Computed values

DFT (r2SCAN) run on C40 tantalum disilicide(21-30) surface finished: surface energy = 2.4 J m-2
hybrid DFT (HSE06) run on NaInTe2 in I4/mcm finished: net magnetic moment μ = 0.0 Bohr magnetons per atom
DFT (r2SCAN) run on LiCo(PO4)(OH) in P-1 finished: ΔEf = -1.9 eV atom⁻¹
diffusion Monte Carlo on cohesion (with LDA's fixed nodes) run on Al2CS in I-42d finished: DMC atomization energy per atom = 5.19 eV atom⁻¹
DFT (r2SCAN) run on Li2AgP in P63/mmc finished: shear modulus of elasticity = 30 GPa, elastic modulus = 75 GPa
DFT (r2SCAN) run on petedunnite (CaZnSi2O6) finished: clamped-ion permittivity ε∞ computed with the r2SCAN functional = 3.06
r2SCAN+D4 run on VSe4I in C2/c finished: computed energy band gap = 0.0 eV
G0W0 with spin-orbit coupling run on Y3GaO6 in Cmc21 finished: computed energy band gap = 6.0 eV [experimental value: band gap 5.49 eV (powder, UV-visible absorption)]
DFT (r2SCAN) run on SrNiN in Pnma finished: shear modulus of elasticity = 37 GPa, elastic modulus = 96 GPa
DFT (r2SCAN) run on Na3YBr6 in P21/c finished: bulk modulus K = 19 GPa
DFT (r2SCAN) run on ScInS3(013) surface in Fddd finished: surface energy = 0.4 J m-2
DFT (r2SCAN) run on Rb3Au7 in Cmmm, no spin finished: ΔEf = -0.3 eV atom⁻¹
DFT (r2SCAN) run on LaZrTa3O11 in P6322 finished: ΔEf = -3.4 eV atom⁻¹
DFT (r2SCAN) run on Mn2Fe5 in P-1 finished: ΔEf = 0.1 eV atom⁻¹
r2SCAN+U run on molybdenum(III) metaphosphate in Cc finished: crystal density = 3.24 g/cm3, decomposition energy (negative if stable) = -80 meV atom⁻¹
DFT (r2SCAN) run on CrNiSi in Pnma finished: shear modulus of elasticity = 85 GPa, elastic modulus = 216 GPa